Relaxed structures from a DFT study of Be on W's site in WO3 (P21/c)

They can include metastable forms and reference structures, such as a clean host or a free molecule. Learned potentials proposed many of the starting structures, and made any amorphous part.

A periodic cell (1 Be, 48 O and 15 W atoms), relaxed in HSE06 with forces of up to 0.60 eV/Å left:
64
Lattice="0 -10.3897 0 10.5708 0 0.0118 5.0934 -5.1948 7.7434" pbc="T T T"
O 3.837 -6.798 0.021
O 9.319 -6.754 0.021
O 2.297 -9.061 1.456
W 6.514 -8.95 1.637
O 7.71 -5.397 1.626
W 6.71 -3.921 1.609
O 7.639 -10.566 1.74
O 2.487 -10.408 1.74
O 5.032 -5.033 1.699
W 1.183 -3.756 1.654
O 5.075 -10.196 1.767
O 10.303 -10.174 1.787
O 2.381 -5.353 1.75
O 10.349 -5.034 1.761
O 8.065 -7.975 2.042
O 5.447 -7.559 2.001
O 2.66 -2.621 2.016
O 10.583 -2.434 2.04
W 3.86 -6.35 2.11
O 7.993 -2.771 2.075
O 5.367 -2.471 2.099
W 4.023 -11.682 2.166
W 9.16 -11.467 2.153
O 10.701 -7.653 2.2
W 9.327 -6.554 2.178
Be 11.311 -9.104 2.334
O 2.975 -8.175 2.378
O 6.512 -4.276 3.727
O 6.483 -9.27 3.801
O 11.769 -4.07 3.791
O 3.937 -11.501 3.908
O 9.11 -11.399 3.9
O 11.667 -9.423 3.865
O 3.892 -6.223 3.854
O 9.103 -6.238 3.89
W 6.565 -3.966 5.412
W 6.413 -8.969 5.508
O 12.904 -7.655 5.537
W 11.692 -3.771 5.505
O 10.185 -13.153 5.569
O 7.562 -12.873 5.579
O 12.915 -12.837 5.61
W 11.869 -9.119 5.565
O 4.904 -7.961 5.587
O 10.226 -8.007 5.626
O 7.599 -7.618 5.623
O 5.004 -13.256 5.722
O 13.205 -10.303 5.949
O 10.575 -5.351 5.928
O 13.162 -5.056 5.923
W 14.525 -11.751 6.042
O 5.303 -10.564 5.958
O 7.862 -10.247 5.971
W 9.225 -6.545 6.021
W 14.373 -6.381 6.042
O 5.298 -5.339 6.043
O 7.874 -5.06 6.018
W 9.066 -11.589 6.056
O 10.537 -10.579 6.074
O 11.653 -14.028 7.64
O 11.697 -8.815 7.63
O 6.341 -8.828 7.664
O 9.129 -6.724 7.746
O 14.279 -6.698 7.748

A periodic cell (1 Be, 48 O and 15 W atoms, charge -1, net moment 1 μB), relaxed in HSE06 with forces of up to 0.21 eV/Å left:
64
Lattice="0 -10.3897 0 10.5708 0 0.0118 5.0934 -5.1948 7.7434" pbc="T T T"
O 3.842 -6.815 0.025
O 9.164 -1.606 0.038
O 9.169 -6.653 0.104
O 3.924 -1.54 0.051
O 0.743 -9.397 0.89
O 4.93 -5.077 1.582
W 6.375 -4.042 1.591
O 8.043 -10.416 1.742
W 6.568 -9.048 1.702
W 1.232 -3.874 1.681
O 5.296 -10.327 1.765
O 2.337 -5.364 1.779
O 7.628 -5.304 1.797
O 10.269 -4.841 1.777
O 2.679 -10.511 2.017
O 5.472 -2.469 2.048
O 10.755 -2.197 2.004
O 5.356 -7.658 2.051
Be 1.738 -9.277 2.249
O 7.997 -7.886 2.224
O 10.678 -7.393 2.24
W 3.757 -6.615 2.187
O 2.766 -2.794 2.185
O 7.996 -2.84 2.241
W 9.057 -1.481 2.211
W 3.918 -11.743 2.257
O 2.703 -7.994 2.26
W 9.237 -6.493 2.278
O 6.498 -9.366 3.848
O 11.661 -9.42 3.783
O 6.284 -4.209 3.84
O 11.706 -4.102 3.846
O 9.182 -11.484 3.92
O 3.901 -6.236 3.889
O 4.069 -11.585 3.998
O 9.127 -6.138 4.003
O 7.576 -12.874 5.538
W 11.683 -9.036 5.493
O 12.874 -7.691 5.519
W 6.404 -3.854 5.538
O 12.905 -12.857 5.618
W 6.461 -9.023 5.554
O 4.905 -8.025 5.616
O 10.184 -7.998 5.605
O 7.598 -7.65 5.608
W 11.743 -3.825 5.566
O 10.199 -13.218 5.687
O 4.911 -13.235 5.832
O 13.171 -10.291 5.899
O 13.168 -5.111 5.949
O 10.546 -10.601 6.034
O 7.879 -10.288 5.982
O 7.874 -5.074 5.982
W 9.089 -11.662 6.066
W 14.407 -11.606 6.127
O 5.303 -10.565 6.083
W 14.391 -6.47 6.068
W 9.116 -6.4 6.084
O 5.275 -5.427 6.064
O 10.596 -5.375 6.081
O 11.693 -8.881 7.627
O 6.652 -14.151 7.725
O 11.766 -14.023 7.72
O 6.431 -8.818 7.704

A periodic cell (1 Be, 48 O and 15 W atoms, charge -2), relaxed in HSE06 with forces of up to 0.38 eV/Å left:
64
Lattice="0 -10.3897 0 10.5708 0 0.0118 5.0934 -5.1948 7.7434" pbc="T T T"
O 3.955 -1.566 0.018
O 9.354 -6.88 0.052
O 9.444 -1.311 0.11
O 6.592 -3.718 0.172
Be 1.605 -9.198 1.27
O 2.498 -10.483 1.666
O 5.21 -10.403 1.718
O 7.89 -10.416 1.715
O 10.605 -9.289 1.728
W 6.531 -9.093 1.663
O 2.507 -5.274 1.695
O 10.472 -5.134 1.738
W 1.275 -3.897 1.655
O 5.062 -5.261 1.786
O 7.844 -5.346 1.803
W 6.317 -4.029 1.911
O 2.433 -7.946 1.966
O 5.143 -7.838 2.08
O 10.695 -2.381 2.057
W 9.13 -11.749 2.18
W 3.773 -11.596 2.177
O 10.287 -8.03 2.22
O 7.762 -7.828 2.174
W 3.663 -6.726 2.171
W 9.181 -6.525 2.186
O 2.683 -2.718 2.151
O 8.02 -2.667 2.231
O 5.27 -2.571 2.199
O 6.457 -9.387 3.83
O 6.581 -4.227 3.817
O 11.774 -4.155 3.823
O 3.812 -11.326 3.911
O 9.303 -11.298 3.869
O 3.66 -6.436 3.902
O 9.293 -6.261 3.913
O 11.989 -9.417 4.139
O 7.673 -12.758 5.39
O 4.958 -13.176 5.507
W 6.454 -8.991 5.526
O 7.632 -7.643 5.547
W 11.74 -3.796 5.531
O 10.229 -13.184 5.579
O 12.912 -12.82 5.596
O 4.938 -7.996 5.64
W 6.52 -14.132 5.659
O 10.24 -8.027 5.68
W 11.79 -9.028 5.767
O 5.338 -5.403 5.813
O 12.942 -7.616 5.927
O 8.025 -5.086 5.868
W 9.125 -11.589 6.048
O 5.369 -10.596 6.029
O 7.952 -10.214 5.988
W 9.19 -6.431 6.05
O 10.684 -5.392 6.035
O 13.255 -5.003 5.984
W 14.462 -11.635 6.102
O 10.632 -10.618 6.148
W 14.435 -6.369 6.086
O 13.279 -10.289 6.224
O 6.623 -14.104 7.438
O 11.672 -14.007 7.685
O 8.949 -12.023 7.726
O 6.413 -8.81 7.679

A periodic cell (1 Be, 48 O and 15 W atoms, charge -3, net moment 1 μB), relaxed in HSE06 with forces of up to 0.14 eV/Å left:
64
Lattice="0 -10.3897 0 10.5708 0 0.0118 5.0934 -5.1948 7.7434" pbc="T T T"
O 3.903 -6.788 0.005
O 9.229 -6.808 0.04
O 3.969 -1.607 0.014
O 9.374 -1.415 0.036
O 6.45 -3.674 0.085
Be 1.554 -9.336 1.305
O 2.572 -10.535 1.639
O 5.198 -10.325 1.704
W 6.546 -9.119 1.666
O 2.433 -5.356 1.702
O 10.385 -5.048 1.693
W 1.249 -3.94 1.656
O 7.867 -10.449 1.754
O 10.638 -10.195 1.766
O 5.035 -5.164 1.842
O 7.802 -5.181 1.804
W 6.404 -4.014 1.835
O 2.581 -8.054 1.943
O 5.279 -7.745 2.088
O 10.597 -7.63 2.127
W 3.708 -6.74 2.142
O 7.992 -2.571 2.123
O 10.617 -2.488 2.127
W 3.818 -11.674 2.188
W 9.467 -11.425 2.165
O 7.891 -7.85 2.175
W 9.256 -6.579 2.222
O 2.683 -2.762 2.18
O 5.341 -2.454 2.196
O 6.472 -9.378 3.837
O 11.753 -4.188 3.835
O 3.82 -11.333 3.917
O 9.327 -11.273 3.919
O 3.671 -6.45 3.878
O 9.23 -6.224 3.949
O 6.518 -4.117 3.882
O 11.864 -9.439 4.065
O 7.62 -12.746 5.521
W 6.447 -8.998 5.54
W 11.738 -3.807 5.538
O 4.886 -13.165 5.568
O 10.2 -13.207 5.604
O 12.861 -12.793 5.571
O 4.898 -8.037 5.624
O 10.163 -8.029 5.622
O 7.575 -7.615 5.567
W 6.454 -14.141 5.691
W 11.723 -9.016 5.699
O 12.86 -7.601 5.814
O 5.303 -5.431 5.803
O 7.987 -5.063 5.938
W 9.118 -11.602 6.045
O 5.352 -10.594 6.048
O 7.951 -10.202 5.994
W 14.403 -6.411 6.042
O 13.236 -5.002 5.968
W 14.419 -11.603 6.09
O 10.628 -10.631 6.132
W 9.161 -6.415 6.053
O 10.66 -5.392 6.059
O 13.246 -10.229 6.153
O 6.45 -14.159 7.511
O 11.717 -14.006 7.69
O 6.42 -8.795 7.687

A periodic cell (1 Be, 48 O and 15 W atoms, charge -4), relaxed in HSE06 with forces of up to 0.13 eV/Å left:
64
Lattice="0 -10.3897 0 10.5708 0 0.0118 5.0934 -5.1948 7.7434" pbc="T T T"
O 3.952 -6.785 0.036
O 9.259 -6.801 0.036
O 6.595 -3.572 0.043
Be 1.25 -9.826 1.123
O 2.479 -10.636 1.621
O 10.445 -10.365 1.646
O 7.768 -10.445 1.724
O 5.098 -10.186 1.719
W 6.521 -9.054 1.676
O 2.437 -5.33 1.694
O 10.381 -5.033 1.696
W 1.241 -3.89 1.668
O 7.765 -5.263 1.775
O 5.087 -4.988 1.769
W 6.545 -3.941 1.784
O 2.8 -7.975 2.149
W 3.841 -11.676 2.195
W 9.237 -11.603 2.198
O 7.994 -7.907 2.179
O 5.431 -7.582 2.152
O 10.676 -7.619 2.154
W 3.796 -6.599 2.199
W 9.314 -6.602 2.217
O 2.748 -2.793 2.199
O 8.045 -2.63 2.182
O 10.695 -2.483 2.183
O 5.366 -2.363 2.167
O 3.826 -11.318 3.929
O 9.223 -11.297 3.941
O 6.501 -9.389 3.853
O 3.791 -6.211 3.926
O 9.253 -6.215 3.947
O 11.782 -4.21 3.87
O 6.518 -4.118 3.911
O 11.798 -9.54 4.032
W 6.45 -8.977 5.547
O 4.888 -13.16 5.575
O 10.204 -13.182 5.582
O 7.608 -12.752 5.606
O 12.874 -12.782 5.573
W 11.739 -9.02 5.637
O 4.912 -8.024 5.569
O 10.188 -8.02 5.609
O 7.595 -7.607 5.563
O 12.878 -7.598 5.604
W 11.738 -3.787 5.559
W 6.45 -14.154 5.697
O 5.311 -5.447 5.914
O 8.004 -5.054 5.937
O 7.948 -10.196 6.049
W 9.175 -6.404 6.04
W 14.378 -6.403 6.037
W 9.118 -11.586 6.08
W 14.433 -11.595 6.081
O 5.358 -10.58 6.056
O 13.251 -10.22 6.138
O 10.669 -5.374 6.077
O 13.226 -4.984 6.055
O 10.621 -10.6 6.155
O 6.412 -14.233 7.533
O 11.676 -13.929 7.694
O 6.402 -8.748 7.689
O 9.077 -6.794 7.743
O 14.348 -6.784 7.743

A periodic cell (1 Be, 48 O and 15 W atoms, charge +1, net moment 1 μB), relaxed in DD-RSH-CAM with forces of up to 0.72 eV/Å left:
64
Lattice="0 -10.3897 0 10.5708 0 0.0118 5.0934 -5.1948 7.7434" pbc="T T T"
O 9.439 -6.722 0.024
O 3.884 -6.649 0.032
O 4.138 -1.459 0.03
O 9.15 -1.493 0.013
O 0.863 -10.617 1.028
O 1.791 -9.812 1.304
O 10.303 -10.248 1.647
O 7.878 -5.375 1.613
O 5.192 -5.084 1.64
W 6.667 -4.115 1.573
W 6.447 -8.982 1.679
W 1.159 -3.798 1.661
O 7.703 -10.503 1.823
O 5.009 -10.221 1.814
O 2.579 -5.072 1.843
O 10.466 -5.067 1.83
O 2.632 -2.406 1.908
O 8.018 -7.941 2
O 5.352 -7.603 2.024
O 10.577 -2.409 2.034
W 4.134 -11.841 2.173
W 8.993 -11.721 2.2
O 2.692 -7.746 2.245
O 10.727 -7.693 2.167
W 9.333 -6.661 2.178
W 3.793 -6.401 2.206
O 7.97 -2.785 2.155
O 5.441 -2.571 2.171
Be 11.969 -8.593 2.442
O 6.58 -4.311 3.738
O 11.846 -9.307 3.845
O 6.481 -9.187 3.817
O 11.813 -3.914 3.813
O 3.919 -11.567 3.876
O 9.114 -11.456 3.897
O 9.141 -6.34 3.868
O 3.976 -6.131 3.906
W 6.628 -3.992 5.414
W 6.443 -8.934 5.528
W 11.723 -3.731 5.528
O 10.287 -13.055 5.65
O 7.681 -12.956 5.62
W 11.95 -9.129 5.567
O 5.024 -7.836 5.635
O 13.025 -7.706 5.583
O 5.121 -13.166 5.688
O 13.009 -12.891 5.735
O 10.36 -7.919 5.67
O 7.721 -7.693 5.695
O 5.247 -10.471 5.896
O 13.182 -10.37 5.936
O 7.8 -10.307 5.929
O 10.533 -5.266 5.857
O 13.111 -5.098 5.922
W 4.021 -11.762 6.039
O 10.502 -10.469 5.987
W 9.289 -6.546 6.043
O 7.853 -5.153 5.996
W 9.084 -11.547 6.08
W 14.386 -6.337 6.077
O 5.258 -5.226 6.082
O 11.609 -14.096 7.707
O 6.33 -8.873 7.689
O 11.782 -8.848 7.65

A periodic cell (1 Be, 48 O and 15 W atoms), relaxed in DD-RSH-CAM with forces of up to 0.22 eV/Å left:
64
Lattice="0 -10.3897 0 10.5708 0 0.0118 5.0934 -5.1948 7.7434" pbc="T T T"
O 3.802 -6.733 0.005
O 9.314 -6.648 0.01
O 4.01 -1.413 0.005
O 2.304 -9.051 1.542
W 6.531 -8.944 1.627
W 6.707 -3.934 1.605
O 7.732 -5.37 1.701
O 5.058 -5.063 1.709
W 1.208 -3.748 1.652
O 7.685 -10.529 1.815
O 5.135 -10.236 1.835
O 10.34 -10.232 1.828
O 2.407 -5.341 1.813
O 10.385 -5.069 1.834
O 2.551 -10.363 1.897
O 5.412 -7.594 1.909
O 8.037 -7.937 1.976
O 7.95 -2.744 2.03
O 2.634 -2.608 1.963
O 5.33 -2.502 1.998
O 10.547 -2.483 1.952
O 10.659 -7.691 2.125
W 3.87 -6.352 2.111
W 4.04 -11.676 2.155
W 9.166 -11.489 2.156
W 9.341 -6.543 2.175
Be 11.27 -9.094 2.354
O 2.951 -8.15 2.375
O 6.464 -4.197 3.715
O 6.476 -9.161 3.803
O 3.933 -6.272 3.84
O 11.756 -3.973 3.796
O 3.969 -11.63 3.895
O 9.134 -11.486 3.891
O 11.597 -9.334 3.881
O 9.117 -6.334 3.889
W 6.559 -3.968 5.401
W 6.42 -8.957 5.51
W 11.698 -3.762 5.509
O 10.247 -13.096 5.639
O 7.615 -12.932 5.595
W 11.874 -9.134 5.571
O 12.959 -7.716 5.573
O 12.972 -12.898 5.675
O 4.96 -7.905 5.652
O 10.276 -7.946 5.723
O 7.649 -7.673 5.689
O 5.065 -13.202 5.813
O 13.104 -5.119 5.842
O 5.233 -10.507 5.887
O 13.145 -10.368 5.85
O 7.797 -10.309 5.888
O 10.514 -5.292 5.872
O 7.812 -5.117 5.937
W 3.968 -11.756 6.026
W 9.052 -11.588 6.046
O 10.466 -10.52 6.043
W 9.232 -6.536 6.029
W 14.362 -6.378 6.032
O 5.237 -5.281 5.998
O 11.671 -14.128 7.642
O 11.735 -8.906 7.624
O 6.357 -8.929 7.672
O 14.255 -6.621 7.733

A periodic cell (1 Be, 48 O and 15 W atoms, charge -1, net moment 1 μB), relaxed in DD-RSH-CAM with forces of up to 0.24 eV/Å left:
64
Lattice="0 -10.3897 0 10.5708 0 0.0118 5.0934 -5.1948 7.7434" pbc="T T T"
O 3.835 -6.745 0.015
O 3.94 -1.47 0.042
O 9.145 -1.543 0.03
O 9.163 -6.574 0.093
O 0.814 -9.433 0.903
O 4.977 -5.122 1.617
W 6.378 -4.049 1.586
W 6.565 -9.056 1.705
W 1.229 -3.875 1.692
O 5.353 -10.375 1.828
O 8.083 -10.371 1.794
O 2.375 -5.316 1.836
O 10.301 -4.865 1.831
O 7.663 -5.249 1.86
O 5.31 -7.707 1.998
O 5.422 -2.513 1.989
O 10.709 -2.219 1.963
O 2.749 -10.46 2.076
O 2.725 -2.734 2.131
Be 1.773 -9.262 2.25
O 2.669 -7.95 2.212
O 7.945 -7.839 2.164
O 10.622 -7.429 2.181
W 3.758 -6.614 2.183
O 7.941 -2.785 2.18
W 9.043 -1.476 2.206
W 3.925 -11.74 2.265
W 9.223 -6.494 2.272
O 11.675 -9.367 3.777
O 9.172 -11.557 3.913
O 6.49 -9.281 3.86
O 3.913 -6.299 3.88
O 6.266 -4.141 3.862
O 11.706 -4.019 3.858
O 4.074 -11.674 3.993
O 9.127 -6.211 3.995
W 11.69 -9.043 5.484
O 7.629 -12.93 5.578
W 6.461 -9.019 5.564
O 10.242 -7.959 5.638
O 12.92 -7.748 5.561
W 6.407 -3.855 5.552
W 11.744 -3.821 5.573
O 10.252 -13.17 5.74
O 12.955 -12.917 5.686
O 4.953 -7.975 5.673
O 7.649 -7.709 5.676
O 13.126 -10.352 5.843
O 4.972 -13.185 5.898
O 7.823 -10.343 5.931
O 13.113 -5.166 5.893
O 7.825 -5.135 5.928
O 10.489 -10.556 5.98
O 5.248 -10.52 6.031
O 5.215 -5.376 6.039
O 10.544 -5.33 6.026
W 9.078 -11.66 6.06
W 14.402 -11.606 6.126
W 14.379 -6.466 6.067
W 9.113 -6.4 6.078
O 11.698 -8.96 7.626
O 6.692 -14.218 7.73
O 11.758 -14.107 7.731
O 6.42 -8.886 7.721

A periodic cell (1 Be, 48 O and 15 W atoms, charge -2), relaxed in DD-RSH-CAM with forces of up to 0.26 eV/Å left:
64
Lattice="0 -10.3897 0 10.5708 0 0.0118 5.0934 -5.1948 7.7434" pbc="T T T"
O 9.355 -6.792 0.038
O 3.96 -1.472 0.012
O 9.437 -1.241 0.109
O 6.593 -3.801 0.185
Be 1.629 -9.163 1.264
O 2.551 -10.422 1.697
O 10.65 -9.258 1.741
W 6.537 -9.103 1.668
W 1.282 -3.915 1.668
O 5.27 -10.458 1.789
O 7.924 -10.383 1.77
O 5.116 -5.332 1.837
O 2.566 -5.226 1.788
O 10.52 -5.173 1.802
O 2.422 -7.889 1.909
O 7.89 -5.311 1.861
W 6.307 -4.044 1.92
O 5.111 -7.891 2.018
O 10.633 -2.439 1.995
O 10.265 -8.013 2.14
O 7.736 -7.8 2.106
O 2.628 -2.653 2.084
O 5.205 -2.64 2.137
W 9.106 -11.778 2.164
W 3.772 -11.584 2.167
W 3.679 -6.729 2.177
W 9.182 -6.531 2.191
O 7.954 -2.642 2.183
O 9.31 -11.382 3.845
O 6.452 -9.291 3.84
O 6.57 -4.167 3.816
O 11.767 -4.074 3.832
O 3.799 -11.392 3.895
O 3.681 -6.528 3.906
O 9.272 -6.352 3.917
O 11.97 -9.297 4.147
O 7.716 -12.807 5.426
O 5.003 -13.139 5.549
W 6.456 -8.99 5.539
W 11.742 -3.797 5.538
O 10.274 -13.148 5.639
O 7.663 -7.687 5.628
W 6.526 -14.139 5.667
O 12.954 -12.875 5.654
O 4.982 -7.956 5.71
W 11.793 -9.015 5.784
O 10.275 -7.985 5.766
O 5.286 -5.361 5.784
O 7.976 -5.131 5.813
O 7.913 -10.261 5.918
O 13.208 -5.062 5.93
W 9.123 -11.587 6.04
O 5.322 -10.558 5.971
O 12.987 -7.658 6.002
W 9.177 -6.424 6.042
O 10.633 -5.354 5.972
W 14.454 -11.631 6.089
O 10.59 -10.577 6.084
W 14.433 -6.369 6.092
O 13.232 -10.333 6.157
O 6.638 -14.149 7.429
O 11.67 -14.099 7.693
O 8.952 -11.939 7.718
O 6.419 -8.919 7.695

A periodic cell (1 Be, 48 O and 15 W atoms, charge -3, net moment 1 μB), relaxed in DD-RSH-CAM with forces of up to 0.15 eV/Å left:
64
Lattice="0 -10.3897 0 10.5708 0 0.0118 5.0934 -5.1948 7.7434" pbc="T T T"
O 9.227 -6.693 0.04
O 3.974 -1.502 0.014
O 9.368 -1.327 0.02
O 6.471 -3.76 0.103
Be 1.575 -9.35 1.294
O 2.628 -10.489 1.692
W 6.561 -9.128 1.671
W 1.259 -3.947 1.665
O 5.256 -10.37 1.779
O 7.913 -10.399 1.812
O 10.684 -10.233 1.792
O 2.474 -5.316 1.773
O 10.43 -5.083 1.776
W 6.396 -4.034 1.847
O 2.537 -8.011 1.891
O 5.082 -5.218 1.884
O 7.836 -5.13 1.892
O 5.221 -7.801 2.013
O 10.583 -2.515 2.046
O 7.825 -7.789 2.104
O 10.512 -7.678 2.056
W 3.702 -6.758 2.136
O 2.648 -2.715 2.108
O 5.3 -2.502 2.14
O 7.969 -2.533 2.074
W 3.833 -11.673 2.187
W 9.49 -11.429 2.158
W 9.242 -6.577 2.219
O 6.468 -9.278 3.843
O 11.749 -4.088 3.841
O 3.827 -11.419 3.915
O 9.356 -11.342 3.901
O 3.677 -6.541 3.869
O 6.488 -4.047 3.893
O 9.23 -6.331 3.951
O 11.821 -9.323 4.069
W 6.447 -8.99 5.548
W 11.739 -3.799 5.546
O 7.657 -12.793 5.563
O 12.895 -12.832 5.641
O 7.602 -7.651 5.647
W 6.462 -14.148 5.699
O 10.234 -13.175 5.662
O 4.92 -13.139 5.651
W 11.727 -9.007 5.712
O 4.931 -8.001 5.678
O 10.189 -8 5.718
O 5.26 -5.398 5.757
O 7.917 -10.244 5.919
O 12.894 -7.637 5.875
O 7.954 -5.101 5.864
O 13.194 -5.047 5.899
W 9.117 -11.595 6.039
O 5.316 -10.561 5.987
W 9.156 -6.407 6.049
W 14.4 -6.403 6.034
O 10.621 -5.36 5.993
W 14.417 -11.597 6.085
O 10.593 -10.598 6.087
O 13.21 -10.264 6.071
O 6.477 -14.235 7.504
O 11.716 -14.104 7.695
O 8.984 -11.902 7.74
O 6.415 -8.899 7.693

A periodic cell (1 Be, 48 O and 15 W atoms, charge -4), relaxed in DD-RSH-CAM with forces of up to 0.28 eV/Å left:
64
Lattice="0 -10.3897 0 10.5708 0 0.0118 5.0934 -5.1948 7.7434" pbc="T T T"
O 3.963 -6.701 0.029
O 9.257 -6.716 0.037
O 6.592 -3.646 0.053
Be 1.269 -9.87 1.128
O 2.53 -10.582 1.665
O 10.497 -10.425 1.685
W 6.531 -9.052 1.679
O 2.497 -5.263 1.748
W 1.25 -3.888 1.671
O 7.828 -10.377 1.779
O 5.156 -10.235 1.776
O 7.817 -5.196 1.846
O 10.45 -5.094 1.754
O 5.141 -5.037 1.817
W 6.549 -3.94 1.792
O 2.741 -7.901 2.05
O 7.923 -7.829 2.122
O 10.582 -7.701 2.104
O 5.375 -7.635 2.103
O 2.696 -2.73 2.141
O 7.994 -2.567 2.127
O 10.634 -2.539 2.126
O 5.318 -2.412 2.124
W 3.853 -11.665 2.195
W 9.238 -11.605 2.195
W 3.795 -6.596 2.189
W 9.312 -6.598 2.216
O 3.835 -11.384 3.928
O 9.233 -11.369 3.934
O 6.5 -9.308 3.861
O 3.78 -6.305 3.922
O 9.269 -6.295 3.949
O 11.782 -4.13 3.875
O 6.508 -4.043 3.92
O 11.774 -9.444 4.028
O 10.237 -13.154 5.629
O 4.924 -13.133 5.647
O 12.908 -12.82 5.629
W 6.451 -8.972 5.556
W 11.741 -9.018 5.646
O 4.945 -7.994 5.622
O 7.626 -7.649 5.628
W 11.741 -3.782 5.565
W 6.455 -14.161 5.705
O 7.644 -12.801 5.666
O 10.219 -7.992 5.68
O 12.907 -7.637 5.667
O 5.267 -5.414 5.848
O 7.971 -5.099 5.867
O 5.32 -10.55 6.008
O 7.913 -10.241 5.987
W 9.174 -6.399 6.037
W 14.375 -6.398 6.028
O 10.635 -5.342 6.026
O 13.189 -5.024 5.998
W 9.118 -11.582 6.074
W 14.431 -11.591 6.082
O 10.589 -10.574 6.102
O 13.214 -10.26 6.08
O 6.421 -14.332 7.522
O 11.672 -14.004 7.699
O 6.399 -8.825 7.693
O 9.08 -6.708 7.74
O 14.354 -6.704 7.733

A periodic cell (48 O and 16 W atoms), relaxed in HSE06 with forces of up to 0.26 eV/Å left:
64
Lattice="0 -10.3897 0 10.5708 0 0.0118 5.0934 -5.1948 7.7434" pbc="T T T"
O 9.242 -6.766 0.064
O 3.969 -6.746 0.061
O 3.959 -1.577 0.06
O 9.251 -1.553 0.076
O 2.484 -10.493 1.741
O 5.079 -10.229 1.718
W 1.248 -9.17 1.666
W 6.53 -9.153 1.682
O 5.082 -5.035 1.746
O 10.371 -5.034 1.728
W 1.25 -3.959 1.675
W 6.535 -3.973 1.681
O 7.771 -10.482 1.768
O 10.366 -10.226 1.752
O 2.49 -5.29 1.758
O 7.776 -5.294 1.753
O 2.718 -7.916 2.146
W 3.923 -11.763 2.224
W 9.197 -11.764 2.232
O 8.007 -7.903 2.19
O 5.412 -7.611 2.155
O 10.701 -7.615 2.152
W 3.908 -6.567 2.224
W 9.212 -6.57 2.23
O 2.724 -2.714 2.184
O 8.006 -2.716 2.172
O 5.414 -2.42 2.163
O 10.7 -2.42 2.158
O 6.47 -9.363 3.849
O 6.496 -4.165 3.848
O 3.898 -11.391 3.924
O 9.172 -11.417 3.939
O 11.786 -9.349 3.855
O 3.874 -6.23 3.934
O 9.194 -6.204 3.933
O 11.762 -4.173 3.857
O 4.935 -13.181 5.608
O 10.217 -13.184 5.635
O 7.618 -12.83 5.612
O 12.907 -12.825 5.596
W 6.45 -8.991 5.551
W 11.731 -8.992 5.557
O 4.923 -7.992 5.635
O 10.209 -7.989 5.619
O 7.613 -7.628 5.592
O 12.896 -7.629 5.632
W 6.448 -3.799 5.551
W 11.741 -3.797 5.558
O 10.612 -10.57 6.035
O 7.921 -10.244 6.016
O 13.206 -10.246 6.028
O 5.322 -5.378 6.026
O 7.92 -5.053 6.019
O 13.206 -5.049 6.03
W 9.129 -11.598 6.097
W 14.415 -11.595 6.104
O 5.325 -10.572 6.055
W 9.13 -6.4 6.101
W 14.414 -6.404 6.109
O 10.609 -5.375 6.064
O 6.387 -14.024 7.7
O 11.7 -13.997 7.721
O 6.416 -8.805 7.714
O 11.672 -8.818 7.724

A periodic cell (48 O and 16 W atoms), relaxed in DD-RSH-CAM with forces of up to 0.13 eV/Å left:
64
Lattice="0 -10.3897 0 10.5708 0 0.0118 5.0934 -5.1948 7.7434" pbc="T T T"
O 3.957 -6.669 0.049
O 3.961 -1.496 0.047
O 9.244 -6.686 0.054
O 9.243 -1.476 0.058
W 1.251 -9.176 1.669
W 6.536 -9.161 1.682
W 1.251 -3.967 1.676
W 6.533 -3.981 1.679
O 2.542 -10.43 1.801
O 7.827 -10.425 1.824
O 5.14 -10.284 1.773
O 10.426 -10.284 1.795
O 2.543 -5.23 1.816
O 7.826 -5.233 1.808
O 5.138 -5.091 1.787
O 10.427 -5.09 1.782
O 2.657 -7.853 2.098
O 7.947 -7.845 2.119
O 5.347 -7.668 2.087
O 10.634 -7.673 2.102
O 2.667 -2.654 2.112
O 7.951 -2.659 2.106
O 5.358 -2.474 2.098
O 10.64 -2.473 2.094
W 3.918 -11.769 2.213
W 9.189 -11.771 2.22
W 3.9 -6.576 2.216
W 9.202 -6.574 2.22
O 6.485 -4.09 3.849
O 3.902 -11.484 3.915
O 9.173 -11.505 3.926
O 6.467 -9.281 3.851
O 11.774 -9.283 3.856
O 3.887 -6.306 3.921
O 9.184 -6.287 3.922
O 11.756 -4.088 3.859
W 6.45 -8.992 5.553
W 11.734 -8.998 5.555
W 6.451 -3.804 5.551
W 11.738 -3.797 5.56
O 4.971 -13.15 5.667
O 10.255 -13.151 5.687
O 7.653 -12.879 5.668
O 12.94 -12.875 5.658
O 4.962 -7.959 5.682
O 10.25 -7.957 5.669
O 7.648 -7.678 5.652
O 12.933 -7.681 5.677
O 7.877 -10.295 5.95
O 5.278 -10.539 5.994
O 10.561 -10.538 5.982
O 13.164 -10.298 5.962
O 5.274 -5.345 5.979
O 10.561 -5.343 6.001
O 7.876 -5.104 5.96
O 13.161 -5.102 5.96
W 9.119 -11.597 6.089
W 14.41 -11.596 6.096
W 9.126 -6.403 6.09
W 14.404 -6.404 6.096
O 6.39 -14.099 7.709
O 11.696 -14.09 7.722
O 6.408 -8.896 7.716
O 11.673 -8.903 7.72
